DFT results

Calculations on Mg2OsSi (P63/mmc) with DFT-r2SCAN yield an average energy of a set of vacancies of 1.68 eV.

With DFT-r2SCAN, we obtain for Ag24In7Si (Pm-3m, #221) a B_0 of 92 GPa.

With DFT-r2SCAN, we obtain for the (001) surface of Fe7NiAuB8 (Pmmn) (slab: large) a r²SCAN ΔE_ads(F) of 0.29 eV.

With G0W0 with spin-orbit coupling, we obtain for AgAu2Sc2InO6 (C2/m, #12) a theoretical bandgap energy of 2.8 eV.

Calculations on InGaP2 (P-42c, #112) with DFT-r2SCAN yield a formation energy of -0.4 eV per atom.

With DFT-r2SCAN, we obtain for Ag3Zn4F12 (Im-3, #204) (remark: the magnetic order is undecided) a net spin moment of 0.1 μ_B/atom.

With DFT-r2SCAN, we obtain for Cu3Ga (Pmmn, #59) a B_0 of 150 GPa.

Calculations on lithium aluminate (Pna2_1, #33) with DFT-r2SCAN yield a V/N of 10 A^3/atom. As measured, LiAlO2 (P41212) has a volume of 10.43 Å³/atom (345 K, diffraction).